Simulation summary

HfRe2S3Se2Te (Cm), -2.4% biaxial strain in the (001) plane; r2SCAN+rVV10; lattice parameter a 16.75 angstrom; b-axis length 3.263 angstrom; lattice parameter c 6.905 angstrom; crystal density 8.579 g cm⁻³; average nearest-neighbor distance ⟨dNN⟩ 2.458 angstrom; minimum first-shell coordination distance d_min of Re 2.342 angstrom
hanawaltite (Hg₇O₃Cl₂), (001) plane strained biaxially by -1%; hybrid DFT (HSE06); lattice parameter a 6.493 angstrom; b-axis length 11.66 angstrom; lattice parameter c 14.97 angstrom; crystal density 8.921 g cm⁻³; average nearest-neighbor distance ⟨dNN⟩ 2.226 angstrom; minimum first-shell coordination distance d_min of O 2.023 angstrom [measured: Hg7O3Cl2 (Pbcm): a = 6.471, b = 11.796, c = 13.89 Å (diffraction, on the paper's own axes)]
RbK3Ga4H4 (Pm); DFT (r2SCAN); lattice parameter a 7.466 angstrom; b-axis length 4.716 angstrom; lattice parameter c 8.150 angstrom; crystal density 3.017 g cm⁻³; angle β between the conventional lattice vectors a and c 111.3 °
oxygen (O) (Cmcm), initial space group Cmcm; rVV10 (remark: doubtful); lattice parameter a 7.483 angstrom; b-axis length 4.065 angstrom
Ti₂Mn₂VFeAl₂ (P-4m2); DFT (r2SCAN) (remark: doubtful); lattice parameter a 4.323 angstrom; lattice parameter c 6.094 angstrom; crystal density 5.342 g cm⁻³; average nearest-neighbor distance ⟨dNN⟩ 2.632 angstrom
Fe5RuPd4 (Cmmm); DFT (PBEsol); lattice parameter a 3.757 angstrom; b-axis length 18.77 angstrom; lattice parameter c 3.667 angstrom; crystal density 10.35 g cm⁻³; average nearest-neighbor distance ⟨dNN⟩ 2.605 angstrom; minimum first-shell coordination distance d_min of Fe 2.572 angstrom
C2H6Cd (P21/c); HSE06+D3; lattice parameter a 7.354 angstrom; b-axis length 7.695 angstrom; lattice parameter c 7.891 angstrom; crystal density 2.427 g cm⁻³; average nearest-neighbor distance ⟨dNN⟩ 1.207 angstrom; angle β between the conventional lattice vectors a and c 119.2 °
Ag₄Zn₅Al (P4/mmm); DFT (r2SCAN); lattice parameter a 2.888 angstrom; lattice parameter c 18.63 angstrom; crystal density 8.394 g cm⁻³; average nearest-neighbor distance ⟨dNN⟩ 2.752 angstrom
C6H8N10O10 (P-1), +0.8% biaxial strain in the (010) plane; HSE06+D3; lattice parameter a 6.752 angstrom; b-axis length 6.714 angstrom; lattice parameter c 8.242 angstrom; crystal density 1.821 g cm⁻³; average nearest-neighbor distance ⟨dNN⟩ 1.203 angstrom; minimum first-shell coordination distance d_min of H 1.021 angstrom [measured: C6H8N10O10 (P-1): a = 6.713, b = 6.77, c = 8.138 Å (173 K, X-ray diffraction, on the paper's own axes)]
MnFeCoNi (R3m), (0001) plane strained biaxially by +4.5%; DFT (PBEsol); lattice parameter a 2.547 angstrom; lattice parameter c 23.64 angstrom; crystal density 8.563 g cm⁻³; average nearest-neighbor distance ⟨dNN⟩ 2.437 angstrom; minimum first-shell coordination distance d_min of Fe 2.482 angstrom; longest center-to-vertex distance in the Fe coordination polyhedron 2.547 angstrom
Hf₄CoNi₃Ge₄ (I-42m); DFT (r2SCAN); lattice parameter a 5.360 angstrom; lattice parameter c 12.73 angstrom; crystal density 11.25 g cm⁻³; average nearest-neighbor distance ⟨dNN⟩ 2.530 angstrom; minimum first-shell coordination distance d_min of Co 2.436 angstrom; longest center-to-vertex distance in the Co coordination polyhedron 2.791 angstrom
Cs4CuAgAs2 (C2/m); DFT (r2SCAN); lattice parameter a 7.924 angstrom; b-axis length 11.23 angstrom; lattice parameter c 6.492 angstrom; crystal density 4.904 g cm⁻³; average nearest-neighbor distance ⟨dNN⟩ 3.039 angstrom; angle β between the conventional lattice vectors a and c 91.10 °
C₁₄N₂H₆SeS (P1), 4.5 GPa; r2SCAN+D3(BJ); lattice parameter a 3.484 angstrom; b-axis length 5.483 angstrom; lattice parameter c 11.89 angstrom; crystal density 2.319 g cm⁻³; average nearest-neighbor distance ⟨dNN⟩ 1.250 angstrom; minimum first-shell coordination distance d_min of Se 1.855 angstrom
HfTiBr₆ (P-31m), (11-20) plane strained biaxially by +4.5%; r2SCAN+D3(BJ); lattice parameter a 6.874 angstrom; lattice parameter c 6.353 angstrom; crystal density 4.648 g cm⁻³; average nearest-neighbor distance ⟨dNN⟩ 2.620 angstrom; minimum first-shell coordination distance d_min of Ti 2.637 angstrom; longest center-to-vertex distance in the Ti coordination polyhedron 2.666 angstrom
Ir₆NiRu (Cmmm); DFT (r2SCAN); lattice parameter a 5.389 angstrom; b-axis length 7.616 angstrom; lattice parameter c 5.380 angstrom; crystal density 19.75 g cm⁻³; average nearest-neighbor distance ⟨dNN⟩ 2.684 angstrom; minimum first-shell coordination distance d_min of Ru 2.690 angstrom
TiMn2Te6 (C2/m); rev-vdW-DF2; lattice parameter a 16.67 angstrom; b-axis length 3.726 angstrom; lattice parameter c 7.946 angstrom; crystal density 6.578 g cm⁻³; average nearest-neighbor distance ⟨dNN⟩ 2.662 angstrom; angle β between the conventional lattice vectors a and c 109.2 °
Ca₅Au₄Mg (P4/mmm); DFT (r2SCAN); lattice parameter a 3.649 angstrom; lattice parameter c 18.79 angstrom; crystal density 6.719 g cm⁻³; average nearest-neighbor distance ⟨dNN⟩ 3.145 angstrom; minimum first-shell coordination distance d_min of Au 3.084 angstrom; longest center-to-vertex distance in the Au coordination polyhedron 3.162 angstrom
Nb₂MnPd₉ (P4/mmm); DFT (r2SCAN); lattice parameter a 3.927 angstrom; lattice parameter c 11.81 angstrom; crystal density 10.92 g cm⁻³; average nearest-neighbor distance ⟨dNN⟩ 2.726 angstrom
copper molybdate (CuMoO₄) (Cmcm), uniaxial strain ∥ [100]: +0.8%; hybrid DFT (HSE06); lattice parameter a 5.677 angstrom; b-axis length 9.367 angstrom; lattice parameter c 5.931 angstrom; crystal density 4.707 g cm⁻³; average nearest-neighbor distance ⟨dNN⟩ 1.796 angstrom; minimum first-shell coordination distance d_min of O 1.696 angstrom
gallium arsenate (GaAsO₄) (C222₁); DFT (r2SCAN); lattice parameter a 7.043 angstrom; b-axis length 7.051 angstrom; lattice parameter c 7.171 angstrom; crystal density 3.892 g cm⁻³; average nearest-neighbor distance ⟨dNN⟩ 1.717 angstrom [measured: a = 7.059, b = 7.089, c = 7.098 Å (powder X-ray diffraction, on the paper's own axes); GaAsO4 (hexagonal, P3121): density 4.2 g/cm³]
ruthenium (Ru), (0001) plane strained biaxially by +0.8%; DFT (r2SCAN); lattice parameter a 2.729 angstrom; lattice parameter c 4.250 angstrom; crystal density 12.25 g cm⁻³; average nearest-neighbor distance ⟨dNN⟩ 2.645 angstrom; minimum first-shell coordination distance d_min of Ru 2.645 angstrom; longest center-to-vertex distance in the Ru coordination polyhedron 2.729 angstrom [measured: unstrained Ru (P63/mmc): density 12.36 g/cm³ (298 K, X-ray); unstrained Ru (hcp, P63/mmc): a = 2.71, c = 4.28 Å (298 K)]
rhodium (Rh) (R-3m), 3 GPa; DFT (r2SCAN); lattice parameter a 2.684 angstrom; lattice parameter c 19.70 angstrom; crystal density 12.51 g cm⁻³; average nearest-neighbor distance ⟨dNN⟩ 2.672 angstrom; minimum first-shell coordination distance d_min of Rh 2.672 angstrom; longest center-to-vertex distance in the Rh coordination polyhedron 2.701 angstrom [measured: Rh (fcc, Fm-3m) at ambient pressure: density 12.4 g/cm³ (298 K)]
Sc2Ru3Co (R-3m); DFT (PBEsol); lattice parameter a 5.066 angstrom; lattice parameter c 12.24 angstrom; crystal density 8.274 g cm⁻³; average nearest-neighbor distance ⟨dNN⟩ 2.655 angstrom; minimum first-shell coordination distance d_min of Sc 2.942 angstrom; longest center-to-vertex distance in the Sc coordination polyhedron 3.099 angstrom
Hg₂Zn₃Se₄Te (R3m), 2 GPa; hybrid DFT (HSE06); lattice parameter a 4.175 angstrom; lattice parameter c 51.47 angstrom; crystal density 6.673 g cm⁻³; average nearest-neighbor distance ⟨dNN⟩ 2.522 angstrom; minimum first-shell coordination distance d_min of Hg 2.615 angstrom; longest center-to-vertex distance in the Hg coordination polyhedron 2.629 angstrom